Calculated properties

Formula & Symmetry & Case & Theory & Remark & Result & expt. \\
\hline
Hf4ZrCu & P4/mmm & - & rev-vdW-DF2 & doubtful: it includes the strain energy of another functional's geometry & formation energy -0.06 eV/atom & - \\
orthorhombic Nb$_5$Ga & Cmmm & - & DFT-HSE06 & - & atomic volume 17.3 A^3/atom & - \\
rhombohedral Rb$_3$YI$_6$ & R$\bar{3}$ & - & HSE03 & - & bulk modulus B$_0$ 9 GPa & - \\
tetragonal ScTiCu$_4$ZnAl & P4/mmm & - & DFT (LDA) & doubtful: it includes the strain energy of another functional's geometry & formation energy -0.34 eV/atom & - \\
tetragonal TiVZn$_4$ & P4/mmm & - & MACE-MPA-0 (machine-learned potential) & - & lowest optical phonon frequency at Γ (imaginary shown as negative) 85.39 cm⁻¹ & - \\
tetragonal Hf$_3$CuZn$_2$ & P4/mmm & - & MACE-MPA-0 (machine-learned potential) & - & formation energy -0.16 eV/atom & - \\
trigonal HfZrTiTe$_6$ & P3m1 & - & rVV10 & without LO-TO splitting & ω$_{max}$(Γ) 233 cm⁻¹ & - \\
Pd₄InGaAl₄ & C2/m, no. 12 & -1% uniaxial strain along [001] & CHGNet 0.3.0 (machine-learned potential) & doubtful: it relaxed to a cell whose proportions differ from the given one's by over 8% & lowest optical phonon frequency at Γ (imaginary shown as negative) 20.68 cm⁻¹ & - \\
Pb2HgS3 & C2/m & - & SevenNet-l3i5 (machine-learned potential) & - & bulk modulus B$_0$ 34 GPa & - \\
tetragonal NaAgCdGeSe$_4$ & I$\bar{4}$ & +0.5% uniaxial strain parallel to [100] & DD-RSH-CAM & - & calculated band gap 2.33 eV & - \\
tetragonal Pt$_8$NiPd & P4/m & ε$_{biax}$ = +1.6% in the (001) plane, all other strains zero & CHGNet 0.3.0 (machine-learned potential) & - & E$_{strain}$ 10.24 meV atom⁻¹; mean biaxial stress (tension positive) 6.484 GPa & - \\
orthorhombic Mg$_3$Au$_2$Cu & Cmmm & cell parameters taken from Mg$_3$Ir$_2$Cu & DFT-r2SCAN & - & lowest optical phonon frequency at Γ (imaginary shown as negative) 57.22 cm⁻¹ & - \\
Li3NbS4 & P-43m & - & vdW-DF & - & atomic volume 28.0 A^3/atom & - \\
rhombohedral Sc$_3$In$_2$N$_5$ & R$\bar{3}$m & - & PET-OMAD-S (machine-learned potential) & - & C44 89.75 GPa; Poisson's ratio (Voigt–Reuss–Hill average) 0.257; longitudinal sound speed in the polycrystalline material 7.394 km s⁻¹; transverse elastic wave velocity in the polycrystal 4.231 km s⁻¹; Θ$_D$ (elastic) 616.4 K & - \\
Ti$_2$CSi MAX phase & - & under biaxial strain of +1.5% in the (0001) plane & mBEEF & - & E$_{strain}$ 4.823 meV atom⁻¹; mean biaxial stress (tension positive) 5.000 GPa & - \\
monoclinic NaC$_2$N$_2$Br & C2/m & - & DFT-HSE06 & - & electron effective mass 0.92 m0 & - \\
monoclinic InAl$_2$N$_3$ & Cc & - & MS1 & - & atomic volume 12.0 A^3/atom & - \\
orthorhombic MgSiO$_3$ & Ibam & - & DFT-r2SCAN & - & mean electronic dielectric constant ε$_∞$ 2.292; isotropically averaged refractive index n(λ → ∞) 1.514 & MgSiO3 (Pbca): electronic permittivity = 2.76 (along a, 60 K, polarised infrared reflectance); MgSiO3 (clinoenstatite): refractive index = 1.66 (at 589 nm, single listed index) \\
tetragonal TaSb$_2$ & P4/nmm & - & vdW-DF-cx & - & formation energy 0.17 eV/atom & - \\
orthorhombic MnCu$_2$Al$_3$ & Cmmm & - & PBEsol+DMFT & - & calculated band gap 0.00 eV & - \\
orthorhombic PdGe$_2$ & Pnnm & - & DFT-PBEsol & without LO-TO splitting & ω$_{max}$(Γ) 242 cm⁻¹ & - \\
ZrSc5Ru2Pt4 & I4/mmm & - & rev-vdW-DF2 & - & density of states within about 0.4 eV of the Fermi energy 0.582 states/eV per atom & - \\
orthorhombic Ag$_3$InCu$_2$Sn$_2$ & Amm2 & cell parameters taken from Ag$_3$AuCu$_2$Sn$_2$ & DFT-r2SCAN & - & density of states within about 0.2 eV of the Fermi energy 0.249 states/eV per atom & - \\
tetragonal Rb$_2$LiZrOF$_5$ & I4mm & - & r2SCAN+D3(BJ)-ATM & - & formation energy -3.41 eV/atom & - \\
rhombohedral Ga$_2$Al$_5$As$_2$Sb$_5$ & R3m & - & Hartree-Fock & - & Hill-averaged shear modulus G$_H$ 45.65 GPa; Young's modulus (Voigt–Reuss–Hill average) 110.8 GPa; C11 131.5 GPa; C12 33.87 GPa; C13 27.22 GPa & - \\
tetragonal LaYIn$_2$Sc$_4$Te$_4$ & I4mm & - & vdW-DF2 & - & density of states within about 0.4 eV of the Fermi energy 1.062 states/eV per atom & - \\
monoclinic InGa$_2$SbAs$_2$ & Cm & - & DFT-r2SCAN & - & formation energy -0.35 eV/atom & - \\
orthorhombic FePb & Cmmm & - & DFT-PBEsol & - & atomic volume 19.1 A^3/atom & - \\
orthorhombic Cd$_2$OS & Pnma & - & DFT-HSE06 & - & formation energy -0.82 eV/atom & - \\
orthorhombic In$_3$AlP$_3$As & Pmm2 & - & r2SCAN+D3(BJ)-ATM & - & calculated band gap 1.33 eV & - \\
orthorhombic SiSn & Imm2 & -1.5% uniaxial strain parallel to [001] & DFT-PBEsol & - & atomic volume 28.1 A^3/atom & - \\
monoclinic Li$_3$AgSi$_2$O$_6$ & P2$_1$ & - & DFT-PBEsol & - & formation energy -2.22 eV/atom & - \\